Simulation summary

At the r2SCAN+SOC level, rhombohedral OsRbF6 [R-3m] shows a largest spin moment on one atom of 2.215 μB and a largest orbital moment on one atom, in size of 0.100 μB.
According to PBEsol+U, cubic Al4NbEr [F-43m] has a largest spin moment on one atom of 3.000 μB.
According to HSE06, tetragonal FeO2 [P42nm] (-0.8% uniaxial strain along [100]) has a largest spin moment on one atom of 1.876 μB.
At the RS-DDH level, VH4O2Br2 [C2/m] (remark: not the ground state) shows a largest spin moment on one atom of 2.678 μB.
At the HSE06 level, orthorhombic MnTe [Cmc21] shows a largest spin moment on one atom of 4.407 μB. When MnTe (NiAs type, P63/mmc) is measured, the ordered moment is 5 μB (for Mn).
According to PBEsol, rhombohedral RuNaF6 [R-3] (+1% biaxial strain in the (0001) plane) (remark: doubtful: it relaxed to a cell whose proportions differ from the given one's by over 8%) has a largest spin moment on one atom of 1.722 μB, an energy relative to the unstrained cell of 0.048 meV/atom and a mean in-plane stress, positive in tension of 0.068 GPa.
At the MVS level, orthorhombic VCoO3 [Cmcm] shows a largest spin moment on one atom of 2.698 μB.
At the HSE06 level, Rb2MoF4Br2 [I4/mmm] shows a largest spin moment on one atom of 1.214 μB.
According to r2SCAN+rVV10, CuSnF6 [P-1] (-1.5% uniaxial strain along [010]) has a largest spin moment on one atom of 0.817 μB, an energy relative to the unstrained cell of 0.319 meV/atom and a uniaxial stress, positive in tension of -0.552 GPa.
According to PBEsol, rhombohedral IrRbF6 [R-3m] has a largest spin moment on one atom of 0.992 μB.
At the PBEsol level, hexagonal Co3HoB2 [P6/mmm] (+3% uniaxial strain along [11-20], other dimensions held) shows a largest spin moment on one atom of 3.756 μB and a uniaxial stress, positive in tension of 10.62 GPa. As measured, unstrained Co3HoB2 (phase not stated) has an ordered moment of 5.08 μB (for Ho, 4.5 K, neutron diffraction).
At the r2SCAN+SOC level, monoclinic Sn2Cu2Eu [C2/m] (on the lattice of CaCu2Sn2) shows a largest spin moment on one atom of 6.448 μB and a largest orbital moment on one atom, in size of 0.377 μB.
At the HSE06 level, orthorhombic CrCuO2 [Cmcm] (at 3 GPa) shows a largest spin moment on one atom of 2.830 μB. As measured, CrCuO2 (R-3m) at ambient pressure has an ordered moment of 2.8 μB (single crystal, for Cr, 5 K, neutron diffraction).
According to r2SCAN, monoclinic Mn4SSe3 [Cm] (remark: not the ground state) has a largest spin moment on one atom of 4.542 μB.
At the HSE06 level, In2MnZnF6 [Fm-3m] shows a largest spin moment on one atom of 4.483 μB.
According to PBEsol, hexagonal CrAuO2 [P63/mmc] (remark: not the ground state) has a largest spin moment on one atom of 2.522 μB.
At the r2SCAN level, wolframite-type MoNiO4 (-2% biaxial strain in the (001) plane) (remark: not the ground state) shows a largest spin moment on one atom of 1.629 μB, an energy relative to the unstrained cell of 7.757 meV/atom and a mean in-plane stress, positive in tension of -6.053 GPa. When unstrained MoNiO4 (C2/m) is measured, the ordered moment is 1.45 μB (for Ni, 1.5 K, neutron powder diffraction).
At the PBEsol level, Li2CrOF5 [Cm] shows a largest spin moment on one atom of 0.845 μB.
According to PBEsol+U+SOC, EuBi2O4I [P4/mmm] has a largest spin moment on one atom of 5.896 μB and a largest orbital moment on one atom, in size of 1.312 μB.
At the HSE06 level, orthorhombic VCu2BaS4 [I222] shows a largest spin moment on one atom of 1.010 μB.
At the mBEEF level, AuCrS2 [R-3m] (-1% biaxial strain in the (10-10) plane) shows a largest spin moment on one atom of 3.061 μB.
At the AM05+SOC level, monoclinic CuMgF4 [P21/c] shows a largest spin moment on one atom of 0.715 μB and a largest orbital moment on one atom, in size of 0.085 μB.
At the HISS level, paramontroseite VO2 [Pnma] (+2% biaxial strain in the (001) plane, other dimensions held) shows a largest spin moment on one atom of 0.888 μB, an energy relative to the unstrained cell of 11.80 meV/atom and a mean in-plane stress, positive in tension of 8.890 GPa.
According to PBEsol, tetragonal MnNa2I5Br [I4mm] has a largest spin moment on one atom of 3.135 μB.